hexagonal MnTe (P63/mmc, No. 194), at 2 GPa
functional: PBEsol
relative change in volume ΔV/V0: -4.830 %

rhombohedral PbCdTe2 (R3m, No. 160)
functional: PW91
c44: -5.85 GPa

monoclinic CuAuTl2O2 (C2/m, No. 12)
functional: PBEsol
remark: doubtful
lattice parameter b: 3.973 Å
lattice parameter c: 6.088 Å

Mg2HgIn2Bi (Pm)
functional: PBEsol
average Bi-site bond length (12 nearest neighbors): 3.312 Å

monoclinic TiSiO4 (Cc, No. 9)
functional: B3LYP
calculated bandgap: 6.0 eV

trigonal VWSSe3 (P3m1, No. 156)
functional: PBE
DOS near EF (about ±0.2 eV): 0.179 states/eV per atom
spin polarisation in the vicinity of the Fermi level: -28.57 %
maximum spin magnetic moment on a single atom: 1.190 μ_B

tetragonal Cd2AsH (P4/mmm, No. 123)
functional: PBEsol
DOS near EF (about ±0.2 eV): 0.249 states/eV per atom
mean carrier speed at the Fermi energy: 7.854 10⁵ m/s
polycrystalline shear modulus in the Voigt-Reuss-Hill approximation: 13.17 GPa
Young's modulus E in the Hill approximation: 37.18 GPa
c11: 84.48 GPa
c12: 77.96 GPa

trigonal HfSi2CGe2 (P3m1, No. 156)
functional: PBEsol
DOS near EF (about ±0.2 eV): 0.408 states/eV per atom

BaMn2Bi2 (I4/mmm), +2.4% biaxial strain in the (100) plane
functional: SevenNet-l3i5 (machine-learned potential)
strain energy: 4.631 meV atom⁻¹
average in-plane stress (σxx + σyy)/2 (tensile > 0): 1.083 GPa

tetragonal NiCoRu2Si8 (P4mm, No. 99), at 12 GPa
functional: SCAN
DOS near EF (about ±0.4 eV): 0.350 states/eV per atom

monoclinic GdEuBr5 (C2/c, No. 15)
functional: PBE+U
maximum spin magnetic moment on a single atom: 6.860 μ_B

rhombohedral InCdYO4 (R3m, No. 160), at 7.5 GPa
functional: r2SCAN
mean atomic volume: 14 A^3/atom

NaCl-type SnS, on the lattice of SnSe
functional: LDA
polycrystalline shear modulus in the Voigt-Reuss-Hill approximation: 30.34 GPa
Young's modulus E in the Hill approximation: 73.52 GPa
c11: 105.3 GPa
c12: 11.07 GPa
c44: 22.44 GPa
Hill-averaged Poisson ratio: 0.211
experiment: unstrained SnS (Pnma): shear modulus = 23.11 GPa (polycrystal, 97% dense, ultrasonic speeds), Young's modulus = 39.6 GPa (ultrasonic pulse echo), Poisson's ratio = 0.251 (polycrystal, 97% dense, ultrasonic longitudinal and transverse speeds)

Hf2Si3C5 (P3m1), +1% biaxial strain in the (11-20) plane
functional: PBEsol
a-axis lattice constant: 3.276 Å
lattice parameter c: 13.67 Å
mass per unit volume: 6.604 g cm⁻³
mean nearest-neighbor separation: 1.962 Å
min. Si–1NN distance: 1.864 Å
longest Si bond length in the first coordination shell: 1.990 Å

half-Heusler YNiBi (F-43m)
functional: r2SCAN
mean atomic volume: 22 A^3/atom

BiTeCl, 2D slab, -1.6% uniaxial strain along a shortest lattice vector
functional: SCAN
remark: doubtful
ionization potential: 6.0 eV

trigonal NiAl2 (P-3m1, No. 164)
functional: PBEsol
DOS near EF (about ±0.2 eV): 0.405 states/eV per atom

BiInSe3, sheet, +3.6% uniaxial strain in its plane, at right angles to a shortest lattice vector, other dimensions held
functional: PBEsol
calculated bandgap: 0.7 eV

tetragonal InSc3N4 (P4/mmm, No. 123)
functional: SevenNet-0 (machine-learned potential)
bulk modulus K: 196 GPa

trigonal Mo4Ta2CN5 (P3m1, No. 156), +1% biaxial strain in the (0001) plane
functional: PBE
strain perpendicular to the (0001) plane: -0.496 %

cubic GaSb
functional: r2SCAN
Hill-averaged Poisson ratio: 0.247
calculated Vickers hardness (empirical relation): 4.811 GPa
polycrystalline longitudinal sound velocity: 4.150 km s⁻¹
shear sound speed (polycrystalline): 2.405 km s⁻¹
θD^el: 259.1 K
experiment: Poisson's ratio = 0.248 (isotropic average of measured elastic constants), hardness = 450 kgf/mm², or 4.41 GPa (zincblende), longitudinal speed of sound = 4.3 km/s, transverse speed of sound = 2.52 km/s, Debye temperature = 265 K

MnFeCoNi5 (Pmmm)
functional: PBE
magnetic moment: 1.3 μ_B/atom

GaAl3N4 (P-43m), +2% biaxial strain in the (001) plane, other dimensions held
functional: HSE06@PBE
calculated bandgap: 4.2 eV
experiment: Al0.75Ga0.25N (alloy, wurtzite, P63mc): band gap = 5.25 eV (film, 300 K, deep-UV photoluminescence)

rhombohedral AlGa7N2P6 (R3m, No. 160)
functional: MACE-MPA-0 (machine-learned potential)
remark: without LO-TO splitting
top zone-centre optical mode: 572 cm-1